- SmAu₂Si₂ [I4/mmm, no. 139]: r²SCAN volume 18.7 Å³/atom
- Co₂Si [I4/mcm, no. 140]: r²SCAN volume 11.0 Å³/atom [measured: Co2Si (Pnma): volume 10.89 Å³/atom (diffraction)]
- Ca₉CdO₁₀ [C2/m, no. 12]: r²SCAN volume 13.7 Å³/atom
- MgNiO₂ [I4₁/amd, no. 141]: HSE06 volume 9.2 Å³/atom
- Cs₂Li₅SbTe₂ [I4/mmm, no. 139]: HSE06+D3 volume 25.2 Å³/atom
- TlZnB5O10 [P21/c]: r²SCAN volume 9.4 Å³/atom
- TlTaWMoSe₆ [P6̄, no. 174]: r2SCAN+rVV10 volume 24.8 Å³/atom
- PtZr₄C₂Cl₃ [C2/m, no. 12]: r²SCAN volume 18.2 Å³/atom
- Ti4Cd3ZnB7 [Cmcm]: r²SCAN volume 11.7 Å³/atom
- Ni₃GeTe₂ [R3m, no. 160], no spin: r²SCAN volume 18.9 Å³/atom
- Al₂TiO₅ [Amm2, no. 38]: r²SCAN volume 10.2 Å³/atom
- SnSi5 [C2/m]: r2SCAN+rVV10 volume 22.4 Å³/atom
- Zn4S3Cl2 [Pmn21]: r2SCAN+rVV10 volume 20.8 Å³/atom
- V₂SiC [P6₃/mmc, no. 194]: r²SCAN volume 11.2 Å³/atom
- K₁₅Sc₇Ir₈O₃₀ [C2/m, no. 12]: HSE06 volume 13.2 Å³/atom
- NaZnAl₁₃Te₂₀ [P1, no. 1]: r²SCAN volume 32.6 Å³/atom
- Nd₂Sc₂SnSiO [C2/m, no. 12]: r²SCAN volume 22.1 Å³/atom
- Cu₁₆Zn₈RuSi₇Te₁₆S₁₆ [P2, no. 3]: r2SCANh volume 21.9 Å³/atom
- CuCo5Au6O12 [P-31m]: r2SCAN+U volume 11.1 Å³/atom
- Ta₅O₈ [P4/m, no. 83]: r2SCAN+rVV10 volume 13.4 Å³/atom
- Sc2Ru3RhAl4 [P3m1]: r²SCAN volume 16.6 Å³/atom
- Rb2Mg7Mo12O32 [P-3m1]: r²SCAN volume 12.1 Å³/atom
- Cm₃O [P6₃22, no. 182]: r²SCAN volume 24.1 Å³/atom
- Au₃Zn₂Al [P3̄m1, no. 164]: r²SCAN volume 15.7 Å³/atom